DFT results

crystal	space group	case	theory	remark	result	lab value
TaSi₃C₂Ge₂	P3m1	-	PBE	-	electronic density of states near the Fermi level (within about 0.2 eV) 0.215 states/eV per atom	-
SiGe5N8	Pm	-	LDA	-	theoretical minimum direct band gap 2.562 eV	-
CaMg₂Bi₂	P3̄m1	+1% (0001) biaxial strain	PBEsol	-	mh* (harmonic average over directions) 0.077 m0; energy relative to the unstrained structure 1.475 meV per atom; mean in-plane normal stress in the tension-positive convention 0.811 GPa	unstrained CaMg2Bi2 (P-3m1): hole mass = 0.46 m_e (single crystal, density-of-states mass from room-temperature Seebeck and Hall data)
Sc₂Si₂O₇	P2₁/m	-	r2SCAN	-	softest optical mode frequency at q = 0 (negative if unstable) 148.2 cm⁻¹; mean electronic dielectric constant ε∞ 3.480; mean long-wavelength refractive index 1.865	Sc2Si2O7 (thortveitite, C2/m): refractive index = 1.809 (single crystal, at 589 nm, greatest principal value)
Pt₈Bi₂Te	P4/mmm	under an applied pressure of 3 GPa	LDA	-	electronic density of states near the Fermi level (within about 0.4 eV) 0.422 states/eV per atom	-
La₃Ir₈Ag	R3m	-	PBE	doubtful: it includes the strain energy of another functional's geometry	formation energy from the elements -0.40 eV per atom	-
Ba₂ZnBi₂	Ibam	-	PET-MAD-S 1.6+D3(BJ) (machine-learned potential)	-	volume per atom 37.3 A^3/atom	volume = 36.96 Å³/atom (200 K, diffraction)
half-Heusler LiMgBi	F4̄3m	-	vdW-DF-cx	-	Poisson's ratio νH in the Hill approximation 0.218; polycrystalline P-wave velocity 3.468 km s⁻¹; vt (polycrystal) 2.082 km s⁻¹; Debye temperature from elastic constants 230.1 K	-
MgMnF₄	Cmmm	under uniaxial strain of +2% in the [010] direction	LDA (VWN)	-	maximum site-projected spin moment 4.410 μB	-
AlPO4	P-421m	-	SevenNet-0 (machine-learned potential)	-	volume per atom 8.2 A^3/atom	AlPO4 (P3221): volume = 12.88 Å³/atom (298 K, diffraction)
Pt₄SiGe₃	Pm	+3% (001) biaxial strain	r2SCAN	-	volume per atom 16.6 A^3/atom	-
HgZn2SeTe2	P3m1	-3.6% biaxial strain in the (0001) plane, other dimensions held	PBEsol0	-	theoretical band gap 0.47 eV	-
HfMo3N4	P-3m1	-4.5% biaxial strain in the (0001) plane, other dimensions held	optB88-vdW	-	electronic density of states near the Fermi level (within about 0.2 eV) 0.332 states/eV per atom	-
Pt₂ZnSn	F4̄3m	-	rev-vdW-DF2	without LO-TO splitting	highest Γ-point phonon frequency 148 cm⁻¹	-
Mg3ZnS3Se	Pm	-	r2SCAN	-	mh* (harmonic average over directions) 0.564 m0	-
Ge₉Si	R3m	[11̄00]–[0001] shear strain: +2.25%	PBEsol	-	energy relative to the unstrained structure 1.566 meV per atom; σ_shear 0.919 GPa	-
AuMn₂NiO₄	Pmmm	-	PBEsol	-	magnetic moment per atom 1.14 μB per atom	-
Y2Ga2AlInN6	P1	+1.6% biaxial strain in the (001) plane, other dimensions held	r2SCAN	-	theoretical minimum direct band gap 2.418 eV	-
V₃InN₄	Pm3̄m	-	PBEsol	not the ground state	electronic density of states near the Fermi level (within about 0.2 eV) 0.762 states/eV per atom; spin polarization P close to the Fermi level 55.37 %; maximum site-projected spin moment 0.951 μB	-
Mg₂CdSnO₄	Pm	under an applied pressure of 4 GPa	LDA	doubtful: the cells may differ in a second way, such as a distortion that only some of them made, so their differences needn't come from the stated change	theoretical minimum direct band gap 1.347 eV	-
La₃Si₂N₃O₄	Immm	-	RPBE	-	theoretical minimum direct band gap 1.438 eV	-
GaAlAs2	P3m1	-	GLLB-SC	-	electron effective mass 0.15 m0	-
B2 CoAl	Pm3̄m	-	SevenNet-0 (machine-learned potential)	without LO-TO splitting	highest Γ-point phonon frequency 247 cm⁻¹	-
monoclinic CsHSO₄	-	-0.5% (100) biaxial strain	PBE	-	energy relative to the unstrained structure 0.170 meV per atom; mean in-plane normal stress in the tension-positive convention -0.087 GPa	-
LiCrS₂	C2/m	+1.6% (001) biaxial strain	LDA	-	maximum site-projected spin moment 2.586 μB	unstrained LiCrS2 (P-3m1): ordered moment = 2.26 μB (powder, for Cr, neutron diffraction)
Ge₂Ga₂Te₅	P3̄m1	+1.5% (0001) biaxial strain	rev-vdW-DF2	-	volume per atom 27.5 A^3/atom	-
SiC	P3m1	-	PBE	-	theoretical band gap 0.62 eV	SiC (phase not stated): band gap = 3.23 eV (one of several polytypes)
NbWMo2S8	Imm2	-	PBE+D3(BJ)	-	formation energy from the elements -1.03 eV per atom	-
KCo₂In₉	P6/mmm	under an applied pressure of 0.5 GPa	vdW-DF	-	electronic density of states near the Fermi level (within about 0.4 eV) 0.471 states/eV per atom	-
LiNiPO₄	Pnma	-	PET-OMat-S (machine-learned potential)	not the ground state	volume per atom 10.1 A^3/atom	volume = 9.81 Å³/atom (diffraction)
Ti	Fm3̄m	-	PW91	-	electronic density of states near the Fermi level (within about 0.2 eV) 1.731 states/eV per atom; Fermi velocity averaged over the Fermi surface 3.388 10⁵ m/s; arithmetic mean of the Voigt and Reuss shear moduli 34.55 GPa; E_Hill 93.77 GPa; elastic constant C11 129.9 GPa; elastic constant C12 98.90 GPa	Ti (P63/mmc): shear modulus = 43.8 GPa (293 K); Ti (hcp, P63/mmc): Young's modulus = 110 GPa
Pb4SnS4Se	R3m	-0.8% biaxial strain in the (11-20) plane	SevenNet-l3i5 (machine-learned potential)	-	volume per atom 27.0 A^3/atom	-